Computed values

ordered Ge1.5Si1.5N4 (space group Pm, No. 6) was studied in HSE06@PBE, where its calculated max. energy gap near E_F equals 5.048 eV and its calculated HOMO-LUMO gap equals 5.048 eV.

Within optB88-vdW, AlHSnSr (space group P3m1, No. 156) is found to have a calculated max. energy gap near E_F of 0.683 eV and a calculated HOMO-LUMO gap of 0.683 eV.

A neutral In-on-Al antisite (InAl) in AlInLuO6Sc (space group R3, No. 146) (40-atom cell) was studied in HSE06, where its calculated max. energy gap near E_F equals 5.117 eV and its calculated HOMO-LUMO gap equals 5.117 eV.

A neutral Si-on-Ge antisite (SiGe) in GeN4Si2 (space group P2_1/m, No. 11) (28-atom cell) was studied in HSE06, where its calculated max. energy gap near E_F equals 5.330 eV and its calculated HOMO-LUMO gap equals 5.330 eV.

Within PBEsol0, ordered In0.5Al1.5O3 (space group R3, No. 146) is found to have a calculated max. energy gap near E_F of 5.897 eV and a calculated HOMO-LUMO gap of 5.897 eV.

Substitutional Ge on the As site (GeAs) in ordered AlSb0.5As0.5 (space group P-4m2, No. 115) (1 in 8) was studied in PBEsol, where its calculated max. energy gap near E_F equals 0.608 eV and its calculated HOMO-LUMO gap equals 0.000 eV.

Substitutional O on the N site (ON) (next to 2 In, 2 Sc and 2 Y) in InN4Sc2Y (space group Pmmm, No. 47) (1 in 16) was studied in AM05, where its calculated max. energy gap near E_F equals 0.715 eV and its calculated HOMO-LUMO gap equals 0.000 eV.

Within PBEsol, substitutional F on the O site (FO) (site 2 of 3) in Ge3O8Ti (space group Cmmm, No. 65) (1 in 16) (remark: doubtful) is found to have a calculated max. energy gap near E_F of 1.768 eV.

In the lab, undoped ZnGeP2 (chalcopyrite, I-42d) shows a band gap of 2.2 eV (298 K). Substitutional Si on the Ge site (SiGe) in chalcopyrite ZGP (space group I-42d, No. 122) (1 in 8) was studied in HSE06@PBE, where its calculated max. energy gap near E_F equals 1.850 eV and its calculated HOMO-LUMO gap equals 1.850 eV.

Experiment gives LiCl (Fm-3m) a band gap of 9.3 eV (NaCl structure). rock salt lithium chloride (space group Fm-3m, No. 225) was studied in PBE0, where its calculated max. energy gap near E_F equals 8.479 eV and its calculated HOMO-LUMO gap equals 8.479 eV.

Within HSE06@PBE, a neutral O vacancy defect (VO) (next to 1 Ge) in GeHf2O8Si (space group I-4, No. 82) (24-atom cell) is found to have a calculated max. energy gap near E_F of 4.466 eV and a calculated HOMO-LUMO gap of 4.466 eV.

Within HSE06, InCu7O4 (space group C2/m) is found to have a calculated max. energy gap near E_F of 1.168 eV and a calculated HOMO-LUMO gap of 1.168 eV.

Experimentally, undoped CdTe (F-43m) has a band gap of 1.56 eV (bulk). Within PBE0, substitutional Mn on the Cd site (MnCd) in cinnabar-type cadmium(II) telluride (16.7% Mn) (remark: doubtful: the step to a band edge, which was taken from another method's bands, may not hold here) is found to have a calculated max. energy gap near E_F of 1.551 eV and a calculated HOMO-LUMO gap of 1.551 eV.

A 2D sheet of antimony(III) sulfide was studied in LDA, where its calculated max. energy gap near E_F equals 1.102 eV and its calculated HOMO-LUMO gap equals 1.102 eV.

In the lab, undoped Cl2Hg3S2 (I213) shows a band gap of 2.56 eV (indirect). Within PBEsol, substitutional Se on the S site (SeS) in corderoite (Cl2Hg3S2) (1 in 8) is found to have a calculated max. energy gap near E_F of 1.934 eV and a calculated HOMO-LUMO gap of 1.934 eV.

Within PBEsol, substitutional Al on the Cd site (AlCd) in CdMgSTe (space group Cm, No. 8) (under -0.5% of biaxial strain in the (11-20) plane (on the ordered crystal's own axes), 25% Al) is found to have a calculated max. energy gap near E_F of 0.841 eV and a calculated HOMO-LUMO gap of 0.000 eV.

Within PBE0@PBE, substitutional W on the Mo site (WMo) in 2H-molybdenum(IV) sulfide (under +2.4% of biaxial strain in the (0001) plane, 1 in 8) is found to have a calculated max. energy gap near E_F of 1.752 eV and a calculated HOMO-LUMO gap of 1.752 eV.

In experiments on Al2GaN3 (alloy, P63mc), the band gap is 4.87 eV (film, optical transmittance and reflectance). Substitutional In on the Ga site (InGa) (site 1 of 2) in Al2GaN3 (space group Pm, No. 6) (1 in 4) was studied in HSE06@PBE, where its calculated max. energy gap near E_F equals 3.780 eV and its calculated HOMO-LUMO gap equals 3.780 eV.

Neutral H in an interstitial position (H_{i}) in HfMg4O8Ti (space group C2/m, No. 12) (28-atom cell) was studied in HSE06 (remark: doubtful), where its calculated max. energy gap near E_F equals 3.746 eV, its total magnetic moment per cell equals 0.000 Bohr magnetons and its highest spin moment of any atom equals 0.450 Bohr magnetons.

Within PBEsol, neutral H in an interstitial position (H_{i}) in barium metaantimonate (space group P-31m, No. 162) (27-atom cell) is found to have a calculated max. energy gap near E_F of 2.823 eV and a calculated HOMO-LUMO gap of 0.000 eV.

In experiments on Mg0.25Zn0.75O (alloy, wurtzite, P63mc), the band gap is 3.8 eV (film, 300 K, optical absorption). Substitutional N on the O site (NO) (next to 6 Zn) in ordered Mg0.25Zn0.75O (space group R-3m, No. 166) (1 in 16) was studied in PBE (remark: doubtful), where its calculated max. energy gap near E_F equals 1.044 eV.

Cu2GaInO4 (space group P-3m1, No. 164) was studied in PBEsol, where its calculated max. energy gap near E_F equals 0.460 eV and its calculated HOMO-LUMO gap equals 0.460 eV.

As measured, Si0.5Ge0.5 (alloy, amorphous) has an optical gap of 1.45 eV (film, hydrogenated a-Si,Ge:H, about 50 at.% Ge, glow discharge, Tauc plot). ordered Si0.5Ge0.5 (space group P-6m2, No. 187) was studied in HSEsol, where its calculated max. energy gap near E_F equals 1.067 eV and its calculated HOMO-LUMO gap equals 1.067 eV.

Within LDA, Ge2O8SiSn (space group C2/m, No. 12) is found to have a calculated max. energy gap near E_F of 1.693 eV and a calculated HOMO-LUMO gap of 1.693 eV.